Calculated properties

In₄As₃P (#215) | PBE+D3 | average volume per atom 28 A^3/atom
MgSnO₂ (#99) | MACE-MPA-0+D3(BJ) (machine-learned potential) | average volume per atom 17 A^3/atom
Au₂PbP₂ (#63) | PET-MAD-S 1.6 (machine-learned potential) | average volume per atom 21 A^3/atom [measured: volume 20.64 Å³/atom (diffraction)]
Mg₃ZnTe₄ (#65), -1.5% uniaxial strain along [001] | PBEsol | average volume per atom 25 A^3/atom
Hg₄S₂SeTe (#156), P3m1 order with 40% unlike pairs | Stillinger-Weber (force field) | average volume per atom 28 A^3/atom
BaSi₂ (#191) | PBE+D3 | average volume per atom 24 A^3/atom [measured: volume 26.87 Å³/atom (diffraction)]
Mg3Ti2O7 (Cmc21) | MACE-MPA-0 (machine-learned potential) | average volume per atom 10 A^3/atom
Mg2LaTaO6 (P4/mmm) | PBEsol | average volume per atom 15 A^3/atom
GeBi₄Te₇ (#164) | GFN1-xTB (tight binding) | average volume per atom 29 A^3/atom
K₂SbNbO₆ (#123) | PBEsol | average volume per atom 13 A^3/atom
D022-TiGa₃, +1.6% biaxial strain in the (100) plane | PBEsol | average volume per atom 16 A^3/atom [measured: unstrained TiGa3 (I4/mmm): volume 15.75 Å³/atom (diffraction)]
MgGe₃Zn₂O₆ (#156) | rVV10 | average volume per atom 15 A^3/atom
InAl₂PAs₂ (#44) | PBE | average volume per atom 24 A^3/atom
In₂GaSb₃ (#156) | r²SCAN+D4 | average volume per atom 33 A^3/atom
HfWO₅ (#51) | PET-MAD-S 1.6 (machine-learned potential) | average volume per atom 13 A^3/atom
H₂O (#141) | SevenNet-l3i5+D3(BJ) (machine-learned potential) | average volume per atom 6 A^3/atom [measured: volume 6.20 Å³/atom (diffraction)]
IrNi₂Si₆ (#139), at 4.5 GPa | PET-OMAD-S (machine-learned potential) | average volume per atom 13 A^3/atom
Y₂O₃ (#60) | PBEsol | average volume per atom 14 A^3/atom [measured: Y2O3 (Ia-3): volume 14.81 Å³/atom (diffraction)]
LiAgH₂O₂ (#28) | PBEsol | average volume per atom 9 A^3/atom
MoSn₃S₈ (#166) | r2SCAN | average volume per atom 23 A^3/atom
wurtzite AlN | rSCAN | average volume per atom 10 A^3/atom [measured: volume 10.43 Å³/atom (diffraction)]
SnGe9 (Imm2), +1.5% uniaxial strain along [100] | PBEsol | average volume per atom 24 A^3/atom
Fe₃Co₂Ni (#123) | PET-OMat-S (machine-learned potential) | average volume per atom 11 A^3/atom
HfSn₂ (#180), +2.4% biaxial strain in the (0001) plane | r²SCAN+SOC | average volume per atom 23 A^3/atom